At the r²SCAN+rVV10 level, SbB3O6 (C2, No. 5) shows a formation energy from the elements of -2.32 eV per atom.
According to r²SCAN+rVV10, Rb2TiPdAs2 (P-4m2) has a volume of 25.6 Å³ per atom.
At the phonons alone in PBEsol, at 300 K level, LuYSb2 (P4/mmm, No. 123) shows an electron mean free path at 300 K of 27.8 nm.
According to hybrid DFT (HSE06), BeGeP2 (P-4m2, No. 115) has a calculated minimum direct energy gap of 1.84 eV.
At the DFT (r2SCAN) level, SrHgAs2O7 (P-1, No. 2) shows a volume of 14.1 Å³ per atom.
According to DFT (r2SCAN), CsRbSeO4 (Cmcm, No. 63) has a net magnetic moment μ of 0.00 μ_B/atom.
According to r²SCAN+rVV10, NbSe2S2 (P-1) has a highest hole effective mass in any crystal direction of 5.52 m₀, a separation ΔE between the top valence band and the next lower band at the hole band edge of 1.56 eV, a smallest vertical gap to the next band up among states near the conduction band edge of 0.58 eV, a closest approach in energy of the top valence band to the next lower band around the VBM of 1.20 eV, an energy separation between the CBM and the opposite-spin conduction band edge of 0.00 eV and a depth of the highest opposite-spin valence state below the valence band maximum of 0.00 eV.
At the DFT (r2SCAN) level, Mo3P (I-42m) shows a calculated band-gap energy of 0.00 eV. Measurements on Mo3P (I-42m) find a band gap of 0 eV (a metal, no gap).
According to a learned potential, at 300 K with vibrations, on a structure that the potential relaxed and DFT didn't, Zr11OsSb4 (I422) has a V(300 K) from an ML potential including phonons of 21.75 Å³ per atom.
According to HSE06, on the structure from r²SCAN, of the electrons alone, at long wavelengths, PtS (P42/mmc, No. 131) has a HSE06 refractive index of 3.231 and a Δn (HSE06) of 0.540.
According to DFT (r2SCAN), Sc2CuZn3 (R-3m, No. 166) has a net magnetic moment μ of 0.00 μ_B/atom.
At the r²SCAN+rVV10 level, LiBr3·H2O (Cm, No. 8) shows a formation energy from the elements of -0.91 eV per atom.
According to hybrid DFT (HSE06), Sb2O3 (P21/m, No. 11) has a calculated minimum direct energy gap of 3.87 eV. In experiments on Sb2O3 (Pccn), the optical gap is 3.32 eV (taking the transition as direct, at an unstated temperature, by diffuse reflectance, on a powder).
At the derived from G0W0@r²SCAN level, LiZnN (P63mc, No. 186) (start: r²SCAN) shows a calculated absolute deviation of the G₀W₀ quasiparticle gap from 1.7 eV of 0.29 eV.
At the PBEsol, quasi-harmonic to first order level, Y3In5 (Cmcm, No. 63) shows a PBEsol mean coefficient of linear thermal expansion (CLTE) between 300 and 1000 K of 14.8 ×10⁻⁶ K⁻¹, an average linear thermal expansion coefficient at 300 K (PBEsol) of 14.4 ×10⁻⁶ K⁻¹, a thermodynamic Gruneisen parameter γth from PBEsol at T = 300 K of 1.69 and a PBEsol thermal pressure coefficient at 300 K of 2.78 MPa/K.
According to DFT (r2SCAN), KMoO3 (Pm-3m, No. 221) has a formation energy from the elements of -2.23 eV per atom.
According to DFT-PBEsol, LiAlH4 (I41/a, No. 88) (compare: structure) has a PBEsol equilibrium volume of 8.46 Å³ per atom and a PBEsol formation energy of -0.163 eV per atom. When LiAlH4 (P21/c) is measured, the volume is 11.47 Å³/atom (diffraction). When LiAlH4 (monoclinic, P21/c) is measured, the formation enthalpy is -117 kJ/mol, or -0.202 eV/atom (298.15 K).
At the hybrid DFT (HSE06) level, SrCa2Sb2 (P-3m1) shows a calculated band-gap energy of 1.73 eV.
At the DFT-PBEsol level, PdPtCu2 (P-6m2, No. 187) shows a room-temperature resistivity of 3.5 μΩ-cm.
At the r²SCAN+rVV10 level, ScSeI (Pmmn, No. 59) shows a net magnetic moment μ of 0.00 μ_B/atom.
At the DD-r²SCANH with spin-orbit coupling level, In2AsSeBr (Pmn21) shows a DD-r2SCANH minimum direct gap minus fundamental gap of 0.00 eV.
According to r²SCAN+rVV10, KBi(IO3)4 (Cc) has a D_calc of 5.52 g/cm^3, an E_hull (compound itself excluded from the hull) of 1 meV per atom and an E_coh per atom of 3.13 eV per atom.
According to r²SCAN+rVV10, Ba3La8CdSe16 (P-4, No. 81) has a lowest Γ-point optical vibrational wavenumber of -20 cm⁻¹ and a maximum zone-center phonon frequency with LO-TO splitting of 209 cm⁻¹.
According to r²SCAN+rVV10, ZrBr3 (P63/mcm, No. 193) has a D_calc of 4.49 g/cm^3 and an E_hull (compound itself excluded from the hull) of -25 meV per atom. When ZrBr3 (P63/mcm) is measured, the density is 4.52 g/cm³ (hexagonal).
At the DFT (r2SCAN) level, Os2Be7Si2B (R3m) shows a volume of 9.0 Å³ per atom.
At the HSE06+D3 level, In3AsSe3 (P3m1) shows a calculated band-gap energy of 0.96 eV.
According to DFT (r2SCAN), Pd5InSe (P4/mmm, No. 123) has a line resistivity at 8 nm linewidth and 300 K (square cross-section, r2SCAN) of 43.1 μΩ-cm.
According to r²SCAN+rVV10, AgTaS3 (Cmcm, No. 63) has a formation energy from the elements of -0.81 eV per atom.
According to at 0 K, r²SCAN+rVV10, AgInSiTe4 (I-4, No. 82) has a largest clamped electro-optic coefficient of 7.40 pm/V, a maximum clamped electro-optic figure of merit n³r of 221.3 pm/V and a maximum clamped electro-optic figure of merit n³r/ε (ε along the field) of 18.71 pm/V.
According to DFT (r2SCAN), RbNbB2O6 (Pmn21, No. 31) has a dh of 3.2 pC/N, a minimum principal piezoelectric strain coefficient for a field along the polar axis of -2.0 pC/N, a max. piezoelectric shear coefficient d_shear of 5.1 pC/N and a largest squared coupling factor of the thickness-shear mode of 0.8 %.
According to r²SCAN+rVV10, GaGeSbTe4 (I-4, No. 82) has a volume of 31.5 Å³ per atom.
At the DFT (r2SCAN) level, CsCoRuAs2 (I-4m2, No. 119) shows a net magnetic moment μ of 0.00 μ_B/atom.